First-principles data

Crystal; Symmetry; lab value; Method; Volume [Å^3/atom]
Li6WAs4; P63mc, No. 186; -; r²SCAN; 19.2
Y5Ru4Pt; P4/mmm, No. 123; -; r²SCAN; 19.8
trigonal In2S3; -; In2S3 (R-3c): volume 21.83 Å³/atom (diffraction); r2SCAN+rVV10; 22.7
NbV2Se4; C2/m; -; r²SCAN; 20.2
MgGa4Sn; P-1, No. 2; -; r²SCAN; 21.1
LaCdTl; P63/mmc; -; r²SCAN; 28.3
K2SrNb6Cl18; R-3, No. 148; volume 24.00 Å³/atom (273 K, diffraction); r²SCAN; 24.7
Cs2ZnCl4; Pnma, No. 62; -; r2SCAN+rVV10; 32.0